Calculated properties

crystal	space group	case	theory	conduction band minimum below the vacuum level [eV]	measured
rhombohedral ZrSe$_{2}$ (zirconium(IV) selenide)	No. 166	2D sheet, 1 ML	r²SCAN+D3(BJ)	5.12	ZrSe2 (P-3m1): electron affinity = 5.02 eV ((001) face, photoemission threshold minus known band gap)
(010) orthorhombic BeGeN$_{2}$ surface	No. 33	11.8 Å thick film	HISS+SOC	2.68	-
(10-10) rhombohedral Rb$_{2}$AuCl surface	No. 166	6.8 Å thick film	mBEEF	3.09	-
(010) orthorhombic LiMgInO$_{3}$ surface	No. 44	10.7 Å thick film	DFT-PBEsol	3.18	-
NaSrBi	-	(10-10) film, about 7 Å thick (on the ordered crystal's own axes)	HISS+SOC	2.79	-
monoclinic PtPdSe$_{4}$	No. 12	2D sheet, 1 ML	r²SCAN+D3(BJ)	4.92	-
In$_{2}$HfO$_{5}$	-	(001)-oriented film, ≈11-Å-thick layer with the outermost In substituted by Ga, indices in the ordered crystal's lattice basis	DFT (r2SCAN)	4.37	-
(11-20) rhombohedral ZnGaAsS surface	No. 160	5.9 Å thick film	DFT-PBEsol	4.44	-